## Au1 Ni3 Sc4 [R-3m]
DFT (r2SCAN) results
optical dielectric constant (real part, 633 nm): -0.71
ε_2 at 633 nm: 7.0

## Cd2Sn2SbAs3 [C2]
GW (G₀W₀@HSE06) results
calculated bandgap energy: 0.18 eV

## Ag1 Ni1 O8 S2 [C2/m]
r²SCAN+U results
average electron effective mass: 1.70 m0

## Co1 Mn1 Sn1 Ti1 [F-43m]
DFT (r2SCAN) results
N(E_F) including spin-orbit coupling: 1.03 per eV per atom

## aluminum selenide [P2_1/c]
r²SCAN+rVV10 results
cell volume per atom: 26.1 Å³/atom
experiment: Al2Se3 (Cc): volume 24.63 Å³/atom (diffraction)

## C2 Cu1 O6 Pb1 [P-1]
DFT (r2SCAN) results
minimum carbon–oxygen bond distance d_min: 1.26 Å
minimum copper–oxygen bond distance d_min: 1.95 Å
minimum lead–oxygen bond distance d_min: 2.57 Å

## Sr8PtIn2 [C2/m]
DFT (r2SCAN) results
relative change in magnetic moment per unit volumetric strain, (dM/M)/(dV/V): 0.69
bulk modulus of elasticity: 21.1 GPa

## Ba3 O9 Sb2 Sn1 [P-3m1]
DFT (r2SCAN) results
average Ba Bader charge: 1.60 e
average Sn Bader charge: 2.42 e
average Sb Bader charge: 2.50 e
average O Bader charge: -1.36 e